Simulation summary

Calculations on CaMnRuP₂ [F222, #22] with SOGGA11 yield a magnetization M of 0.12 Bohr magnetons per atom.

Calculations on a hafnium substitutional on tin in ZrSnS₂Se₂ [P3̄m1, #164] (on 1 of 4 sublattice sites) with r2SCAN+D3(BJ) yield a lattice parameter a of 3.727 angstrom, a lattice constant c of 12.06 angstrom, a mean distance between the dopant and its 6 nearest neighbours of 2.578 angstrom and an atomic volume change ΔΩ/Ω0 of 0.157 %.

With rev-vdW-DF2, we obtain for InGa₂Se₃ [C2/m, #12] a V/N of 26.5 A^3/atom.

Calculations on a neutral I interstitial in InAlI4 [P21/m] (24-atom cell) with HSE06 yield a calculated largest spacing between adjacent energy levels near the Fermi level of 1.882 eV, a calculated HOMO-LUMO gap of 0.758 eV, a total spin moment per cell of 1 Bohr magnetons and a largest atomic spin magnetic moment of 0.314 Bohr magnetons.

With MACE-MPA-0 (machine-learned potential), we obtain for BaSn3O4 [P-62c] a stiffness matrix element C44 of 29.05 GPa and a polycrystalline Poisson's ratio ν (Hill average) of 0.299.

Calculations on the (1 0 0) TaMo₃ surface [C2/m, #12] (6.3 Å thick) with HSE06 yield a calculated E_gap of 0.00 eV.

With SOGGA, we obtain for the neutral hydrogen interstitial in ScSeS [C2/m, #12] (36-atom supercell) a calculated HOMO-LUMO gap of 0.000 eV.

With PET-OMat-S (machine-learned potential), we obtain for the (112̄0) V₂RhC surface [P6₃/mmc, #194] (7.1 Å thick) a surface energy σ of 2.77 J/m2.

Calculations on Be2Zn2Te3S [Cm] with PET-MAD-S 1.6 (machine-learned potential) yield a formation energy per atom of -0.58 eV atom⁻¹.

Calculations on a germanium substitutional on platinum in PtTe [R3̄m, #166] (on 1 of 14 sublattice sites) with mBEEF yield an average DOS within approximately ±0.4 eV of the Fermi level of 0.454 states/eV per atom.

With PBEsol, we obtain for a film, in (010) orientation, of VHf₃NbC₅ (roughly 9 angstroms thick, using the ordered phase's crystallographic axes, outermost niobium atoms replaced by tungsten) a work function φ of 3.81 eV.

With HSE06, we obtain for Fe₂RuNi₂Cu [C2, #5] a magnetization M of 1.16 Bohr magnetons per atom.

Calculations on the (001) surface of KScTi2O6 [C2/c] (8.8 Å film) with r2SCAN+D3(BJ)-ATM yield a calculated E_gap of 3.79 eV.

Calculations on the (1 0 0) Mg₇Sn surface [I4/mmm, #139] (6.7 Å thick) with HSE06 yield a calculated E_gap of 0.00 eV.

With r2SCAN, we obtain for the (1 0 0) CoPtNi₂ surface [I4̄m2, #119] (3.6 Å thick) (remark: doubtful) an average DOS within approximately ±0.2 eV of the Fermi level of 1.052 states/eV per atom.

Calculations on neutral copper on the arsenic site in CuAsO₄ [C2/c, #15] (36-atom supercell, elemental reference states) with MACE-MPA-0 (machine-learned potential) yield an E_f of 5.41 eV.

With r2SCAN, we obtain for Sc₆Zr₂O [C2/m, #12] a formation energy per atom of -0.68 eV atom⁻¹.

With PET-OMAD-S (machine-learned potential), we obtain for an yttrium substitutional on hafnium in Hf₃Zn₃N [Fd3̄m, #227] (on 1 of 12 sublattice sites) a substitution energy E_sub of 0.33 eV.

Calculations on an antimony substitutional on silicon (4-fold site) in Ca₂Ni₄AlSi₃ [C222, #21] (on 1 of 9 sublattice sites) with r2SCAN+SOC yield a substitution energy E_sub of 0.22 eV.

With HISS, we obtain for a platinum substitutional on palladium (site 4 of 4) in Co₇Pd₄Ni₃ [P3m1, #156] (Pt doping level: 25%) an average DOS within approximately ±0.4 eV of the Fermi level of 0.273 states/eV per atom, a spin polarisation in the vicinity of the Fermi level of -19.37 %, a total spin moment per cell of 18.35 Bohr magnetons and a largest atomic spin magnetic moment of 2.386 Bohr magnetons.

With rev-vdW-DF2, we obtain for neutral scandium on the zirconium site in Sc₂ZrZn [P4/mmm, #123] (32-atom supercell) an average DOS within approximately ±0.4 eV of the Fermi level of 1.113 states/eV per atom.

Measurements on Sr2Nb2O7 (Cmc21) find a volume of 13.58 Å³/atom (diffraction). Calculations on Sr₂Nb₂O₇ (strontium pyroniobate) [Cmc2₁, #36] with SevenNet-l3i5 (machine-learned potential) yield a V/N of 14.5 A^3/atom.

Calculations on the (112̄0) Nb₄AuAlC₂ surface [P6̄m2, #187] (7.8 Å thick) with HSE06 (remark: doubtful: it includes the strain energy of another functional's geometry) yield a surface energy σ of 2.66 J/m2.

With LDA, we obtain for a tantalum substitutional on titanium in TiPdGe [P31m, #157] (on 1 of 9 sublattice sites) an average DOS within approximately ±0.4 eV of the Fermi level of 0.631 states/eV per atom.